rVV10 run on MoSTe (P3m1), +2% biaxial strain in the (0001) plane finished: cell parameter a = 3.469 Å, length of lattice vector c = 26.38 Å, calculated density = 6.176 g/cm3, ⟨d_NN⟩ = 2.598 Å, d_min(Mo–first shell) = 2.475 Å, distance from molybdenum to the furthest atom in its first coordination sphere = 2.763 Å
DFT (PBEsol) run on TiTaSi2 (titanium tantalum silicide) (No. 187), +1.2% uniaxial strain parallel to [001] finished: cell parameter a = 2.924 Å, length of lattice vector c = 8.250 Å, calculated density = 7.809 g/cm3, ⟨d_NN⟩ = 2.647 Å, d_min(Ti–first shell) = 2.634 Å, distance from titanium to the furthest atom in its first coordination sphere = 2.924 Å
DFT (PBEsol) run on Hf5CN4 (No. 166) finished: cell parameter a = 3.197 Å, length of lattice vector c = 39.02 Å, calculated density = 13.86 g/cm3, ⟨d_NN⟩ = 2.248 Å, d_min(N–first shell) = 2.242 Å, distance from nitrogen to the furthest atom in its first coordination sphere = 2.292 Å
DFT (PBE) run on Pt2SiGe (Pmc21), -0.75% uniaxial strain along [100] finished: cell parameter a = 3.657 Å, length of lattice vector b = 6.131 Å, length of lattice vector c = 5.757 Å, calculated density = 12.63 g/cm3, ⟨d_NN⟩ = 2.457 Å, d_min(Si–first shell) = 2.416 Å
r2SCAN+D3(BJ) run on SnMgO2 (tin magnesium oxide) (No. 99) finished: cell parameter a = 3.815 Å, length of lattice vector c = 4.735 Å, calculated density = 4.218 g/cm3, ⟨d_NN⟩ = 2.035 Å
r2SCAN meta-GGA run on PtSn4 intermetallic (No. 68), (001)-plane biaxial strain: -1.2% finished: cell parameter a = 6.392 Å, length of lattice vector b = 11.39 Å, length of lattice vector c = 6.491 Å, calculated density = 9.418 g/cm3, ⟨d_NN⟩ = 2.790 Å, d_min(Sn–first shell) = 2.790 Å [experimental value: PtSn4 (Ccce): a = 6.426, b = 11.381, c = 6.397 Å (diffraction, on the paper's own axes)]
DFT (PBEsol) run on MgCdSSe (No. 25), (001)-plane biaxial strain: -2% finished: cell parameter a = 4.080 Å, length of lattice vector b = 4.087 Å, length of lattice vector c = 5.995 Å, calculated density = 4.115 g/cm3, ⟨d_NN⟩ = 2.495 Å, d_min(Se–first shell) = 2.549 Å
DFT (PBEsol) run on beta-PdZn (No. 123) finished: cell parameter a = 2.851 Å, length of lattice vector c = 3.372 Å, calculated density = 10.41 g/cm3, ⟨d_NN⟩ = 2.628 Å, d_min(Pd–first shell) = 2.628 Å, distance from palladium to the furthest atom in its first coordination sphere = 2.851 Å [experimental value: a = 2.899, c = 3.346 Å (diffraction)]
r2SCAN meta-GGA run on ReMoO6 (rhenium molybdenum oxide) (No. 129), (001)-plane biaxial strain: -4.5% finished: cell parameter a = 5.052 Å, length of lattice vector c = 8.938 Å, calculated density = 5.505 g/cm3, ⟨d_NN⟩ = 1.759 Å, d_min(Re–first shell) = 1.684 Å, distance from rhenium to the furthest atom in its first coordination sphere = 2.702 Å
DFT (PBEsol) run on HfSn3S8 (R-3m), +1% biaxial strain in the (0001) plane finished: cell parameter a = 7.394 Å, length of lattice vector c = 17.72 Å, calculated density = 4.697 g/cm3, ⟨d_NN⟩ = 2.564 Å, d_min(Sn–first shell) = 2.575 Å, distance from tin to the furthest atom in its first coordination sphere = 2.582 Å
DFT (PBE) run on Hf2TiN3 (hafnium titanium nitride) (No. 12), +3.6% uniaxial strain parallel to [001] finished: cell parameter a = 13.71 Å, length of lattice vector b = 3.124 Å, length of lattice vector c = 6.518 Å, calculated density = 10.94 g/cm3, ⟨d_NN⟩ = 2.191 Å, d_min(Hf–first shell) = 2.183 Å
DFT (PBEsol) run on L12 NbRh3 finished: cell parameter a = 3.845 Å, calculated density = 11.73 g/cm3, ⟨d_NN⟩ = 2.719 Å [experimental value: a = 3.865 Å (L1_2)]
DFT-LDA run on BiSb3Te6, 2D slab finished: cell parameter a = 4.234 Å, length of lattice vector b = 7.347 Å, ⟨d_NN⟩ = 2.995 Å, thickness d from the bottommost to the topmost atom = 7.383 Å
DFT (PBE) run on In3AlP2As2 (No. 160), +0.75% uniaxial strain parallel to [1-100] finished: cell parameter a = 4.233 Å, length of lattice vector c = 41.24 Å, calculated density = 4.562 g/cm3, ⟨d_NN⟩ = 2.548 Å, d_min(In–first shell) = 2.573 Å, distance from indium to the furthest atom in its first coordination sphere = 2.685 Å
PBE+D3(BJ) run on TiReSe4 (titanium rhenium selenide) (No. 187), under 0.5 GPa finished: cell parameter a = 3.388 Å, length of lattice vector c = 12.10 Å, calculated density = 7.590 g/cm3, ⟨d_NN⟩ = 2.531 Å, d_min(Re–first shell) = 2.521 Å, distance from rhenium to the furthest atom in its first coordination sphere = 2.521 Å
DFT (PBEsol) run on InCuO (indium copper oxide) (No. 67) finished: cell parameter a = 5.944 Å, length of lattice vector b = 8.503 Å, length of lattice vector c = 4.042 Å, calculated density = 6.320 g/cm3, ⟨d_NN⟩ = 1.992 Å
PBE+U run on Gd3AsO7 (No. 20) finished: cell parameter a = 7.477 Å, length of lattice vector b = 10.53 Å, length of lattice vector c = 7.453 Å
DFT (PBE) run on V6Co6B (vanadium cobalt boride) (No. 227) finished: cell parameter a = 10.63 Å
DFT (PBE) run on Pr8Mn5C12 (C2/m) finished: cell parameter a = 28.26 Å, length of lattice vector b = 3.817 Å, length of lattice vector c = 7.703 Å, lattice angle β of the conventional cell = 90.50 deg
DFT (PBEsol) run on B2 RuAl finished: cell parameter a = 2.976 Å, calculated density = 8.066 g/cm3, ⟨d_NN⟩ = 2.577 Å, d_min(Al–first shell) = 2.577 Å, distance from aluminum to the furthest atom in its first coordination sphere = 2.577 Å [experimental value: a = 2.992 Å (quoted from Fleischer et al.), density = 7.95 g/cm³ (B2)]
r2SCAN meta-GGA run on Ta3NbN4O4 (No. 8) finished: cell parameter a = 13.07 Å, length of lattice vector b = 3.862 Å, length of lattice vector c = 6.741 Å, calculated density = 7.741 g/cm3, ⟨d_NN⟩ = 1.944 Å, lattice angle β of the conventional cell = 107.7 deg
DFT (PBEsol) run on Li2TaNbO6 (lithium tantalum niobium oxide) (No. 148), +1% uniaxial strain parallel to [11-20] finished: cell parameter a = 5.175 Å, length of lattice vector c = 13.68 Å, calculated density = 5.991 g/cm3, ⟨d_NN⟩ = 1.984 Å, d_min(O–first shell) = 1.978 Å, distance from oxygen to the furthest atom in its first coordination sphere = 2.011 Å
DFT (PBE) run on Sr4AlTaO8 (C2/m) finished: cell parameter a = 13.26 Å, length of lattice vector b = 3.949 Å, length of lattice vector c = 7.834 Å, calculated density = 5.817 g/cm3, ⟨d_NN⟩ = 2.121 Å, lattice angle β of the conventional cell = 107.2 deg
DFT (PBEsol) run on Cs2PbSnI6 (cesium lead tin iodide) (No. 83) finished: cell parameter a = 8.560 Å, length of lattice vector c = 6.318 Å, calculated density = 4.854 g/cm3, ⟨d_NN⟩ = 3.270 Å, d_min(Cs–first shell) = 3.879 Å, distance from cesium to the furthest atom in its first coordination sphere = 4.280 Å
DFT (PBEsol) run on Cu3Au-type PtCu3 finished: cell parameter a = 3.667 Å, calculated density = 12.99 g/cm3, ⟨d_NN⟩ = 2.593 Å [experimental value: a = 3.682 Å (ordered Cu3Au type)]
DFT (PBE) run on Al2PBi (No. 160) finished: cell parameter a = 4.199 Å, length of lattice vector c = 20.78 Å, calculated density = 4.615 g/cm3, ⟨d_NN⟩ = 2.490 Å, d_min(P–first shell) = 2.388 Å, distance from phosphorus to the furthest atom in its first coordination sphere = 2.513 Å
DFT (PBE) run on Al3Ga3As4Sb2 (No. 8) finished: cell parameter a = 7.222 Å, length of lattice vector b = 12.51 Å, length of lattice vector c = 7.221 Å, calculated density = 4.501 g/cm3, ⟨d_NN⟩ = 2.514 Å, lattice angle β of the conventional cell = 109.5 deg
DFT (PBE) run on Sc2AlGa3As6 (scandium aluminum gallium arsenide) (No. 8), under 1.5 GPa finished: cell parameter a = 11.98 Å, length of lattice vector b = 5.302 Å, length of lattice vector c = 7.855 Å, calculated density = 5.282 g/cm3, ⟨d_NN⟩ = 2.545 Å, mean bond length between the As site and its 5 nearest neighbours = 2.668 Å
DFT (PBEsol) run on Ni3Au3Sn2 (Pm), +0.5% biaxial strain in the (001) plane finished: cell parameter a = 5.521 Å, length of lattice vector b = 4.250 Å, length of lattice vector c = 5.504 Å, calculated density = 13.51 g/cm3, ⟨d_NN⟩ = 2.612 Å, d_min(Sn–first shell) = 2.547 Å
DFT (PBE) run on AuNbCSn (P3m1), at 0.5 GPa finished: cell parameter a = 3.637 Å, length of lattice vector c = 6.913 Å, calculated density = 8.820 g/cm3, ⟨d_NN⟩ = 2.185 Å
DFT (PBE) run on SrNi4Sn2 intermetallic (No. 140) finished: cell parameter a = 7.894 Å, length of lattice vector c = 7.784 Å [experimental value: a = 7.892, c = 7.748 Å (cell quoted from ICSD entry 418131)]
DFT (PBE) run on monoclinic NiP2 (No. 15) finished: cell parameter a = 6.494 Å, length of lattice vector b = 5.608 Å, length of lattice vector c = 5.628 Å, calculated density = 4.487 g/cm3, ⟨d_NN⟩ = 2.206 Å, lattice angle β of the conventional cell = 119.4 deg [experimental value: a = 6.374, b = 5.616, c = 5.629 Å (single crystal, 100 K, single-crystal X-ray diffraction, on the paper's own axes), density = 4.62 g/cm³]